MoO3 (P63/mcm), no spin by r²SCAN+U → mean atomic volume 15.2 Å³/atom; vs lab value: MoO3 (Pnma): volume = 12.69 Å³/atom (diffraction)
Sc3Zr2 (Cmcm) by r²SCAN+rVV10 → mean atomic volume 23.8 Å³/atom
trigonal Ca2NNa2 (P-3m1, no. 164) by r²SCAN+rVV10 → mean atomic volume 28.4 Å³/atom
KSbO2 (Pbcm) by r²SCAN+rVV10 → mean atomic volume 19.9 Å³/atom
tetragonal FeScSi3 (I4mm, no. 107) by r2SCAN meta-GGA → mean atomic volume 14.7 Å³/atom
Ag2Zn2ThSiO4(AsO4)2 (C2/c) by r2SCAN meta-GGA → mean atomic volume 13.0 Å³/atom
orthorhombic Al3CuNi (Cmcm, no. 63) by r2SCAN meta-GGA → mean atomic volume 14.0 Å³/atom
orthorhombic IrPSe (Pca21, no. 29) by r²SCAN+rVV10 → mean atomic volume 16.4 Å³/atom
Sc2O3 (Pna21) by r2SCAN meta-GGA → mean atomic volume 12.3 Å³/atom; vs lab value: Sc2O3 (Ia-3): volume = 11.96 Å³/atom (diffraction)
orthorhombic CdIn3P5Sn (C2221, no. 20) by r²SCAN+rVV10 → mean atomic volume 25.4 Å³/atom
Tm10Zr4O23 (Amm2) by r²SCAN0 → mean atomic volume 15.0 Å³/atom
monoclinic As2Pd (C2/c, no. 15) by r2SCAN meta-GGA → mean atomic volume 19.9 Å³/atom; vs lab value: As2Pd (Pa-3): volume = 17.87 Å³/atom (diffraction)
orthorhombic KO3V (Pbcm, no. 57) by r²SCAN+U → mean atomic volume 15.7 Å³/atom; vs lab value: volume = 15.87 Å³/atom (diffraction)
cubic N4TaTi3 (Pm-3m, no. 221) by DFT (PBEsol) → mean atomic volume 9.6 Å³/atom
monoclinic O2SbTl (C2/c, no. 15) by r2SCAN meta-GGA → mean atomic volume 22.0 Å³/atom
tetragonal BeCa2O7Si2 (P-421m, no. 113) by r2SCAN meta-GGA → mean atomic volume 11.4 Å³/atom; vs lab value: volume = 11.50 Å³/atom (diffraction)
Hg2CdS3 (C2) by HSE06 hybrid DFT → mean atomic volume 25.6 Å³/atom
trigonal Ca2H6Mg (P-3m1, no. 164) by HSE06+D3 → mean atomic volume 11.2 Å³/atom
tetragonal CdHg2Te4Zn (P-42m, no. 111) by r²SCAN+rVV10 → mean atomic volume 32.9 Å³/atom
monoclinic O21Sc4Si6Y2 (P21/c, no. 14) by r2SCAN meta-GGA → mean atomic volume 11.8 Å³/atom
rhombohedral ordered Bi3Sb1.5As0.5 (R3m, no. 160) by HSE06+D3 → mean atomic volume 30.4 Å³/atom
rhombohedral B3P2S (R-3m, no. 166) by HSE06+D3 → mean atomic volume 12.0 Å³/atom
tetragonal CuF4Sr (I4/mcm, no. 140) by r²SCAN+U → mean atomic volume 14.1 Å³/atom; vs lab value: volume = 14.16 Å³/atom (diffraction)
monoclinic Ge2O3Se (C2, no. 5) by r²SCAN+rVV10 → mean atomic volume 18.2 Å³/atom
Mo2Si (Fddd) by r2SCAN meta-GGA → mean atomic volume 14.4 Å³/atom
cubic AlGe7Li (P-43m, no. 215) by r2SCAN meta-GGA → mean atomic volume 21.5 Å³/atom
BiHg2TaF6 (C2/m) by r²SCAN+rVV10 → mean atomic volume 19.2 Å³/atom
rhombohedral N4TaZr3 (R-3m, no. 166) by r2SCAN meta-GGA → mean atomic volume 11.7 Å³/atom
Bi2O5 (C2/c) by r²SCAN+rVV10 → mean atomic volume 13.3 Å³/atom
YScTe2SeS (P-1) by r2SCAN meta-GGA → mean atomic volume 27.1 Å³/atom
triclinic Ni3O7Rb2 (P-1, no. 2) by r²SCAN+U+rVV10 → mean atomic volume 12.9 Å³/atom
monoclinic Ba2Sb4Si (Cm, no. 8) by r2SCAN meta-GGA → mean atomic volume 33.8 Å³/atom